formula & space group & experiment & method & bulk elastic modulus [GPa] \\
\hline
InLa$_6$Mg & #123 & - & r2SCAN meta-GGA & 30 \\
CdO$_9$V$_4$ & #85 & - & r2SCAN+U & 71 \\
Al$_2$Bi$_5$O$_{12}$ & #12 & - & r2SCAN meta-GGA & 131 \\
perovskite-type rubidium niobate & #38 & - & r2SCAN meta-GGA & 94 \\
Al$_9$F$_2$NO$_{14}$ & #1 & - & r2SCAN+rVV10 & 82 \\
AlBe$_2$KO$_4$ & #164 & - & r2SCAN meta-GGA & 170 \\
Al$_4$Ga$_3$I$_{16}$Tl & #3 & - & r2SCAN meta-GGA & 6 \\
AlMoSi & #151 & - & DFT (PBEsol) & 189 \\
AsGdO & #44 & - & r2SCAN meta-GGA & 92 \\
Ti4Cu2O & Fd-3m & - & r2SCAN meta-GGA & 166 \\
Ni$_3$S$_8$Zr$_4$ & #156 & - & r2SCAN meta-GGA & 94 \\
Al3O3(PO4) & P31m & - & r2SCAN meta-GGA & 155 \\
Ag$_2$CdS$_4$Si & #121 & - & r2SCAN meta-GGA & 64 \\
B$_2$BeS$_4$ & #7 & - & r2SCAN meta-GGA & 89 \\
Ga$_4$GeSb$_2$Se & #121 & - & r2SCAN+rVV10 & 58 \\
LiGe3N4 & Pbca & - & r2SCAN+rVV10 & 130 \\
BaFe$_2$OS$_2$ & #59 & - & r2SCAN meta-GGA & 55 \\
TeO2 & Fm-3m & TeO2 (P43212): bulk modulus = 48.7 GPa (single crystal, resonant ultrasound down to 10 K) & r2SCAN meta-GGA & 181 \\
As$_3$Cd$_3$GeHg$_3$RbS$_{12}$ & #146 & - & r2SCAN meta-GGA & 27 \\
NaTa2CN2 & P-3m1 & - & r2SCAN meta-GGA & 188 \\
GeIn$_3$O$_6$ & #36 & - & r2SCAN meta-GGA & 143 \\
ordered Ge$_{0.875}$Si$_{0.125}$ & #215 & - & r2SCAN meta-GGA & 75 \\
nickel metavanadate & #14 & - & r2SCAN+U & 126 \\
B$_2$FeNi & #26 & - & r2SCAN meta-GGA & 249 \\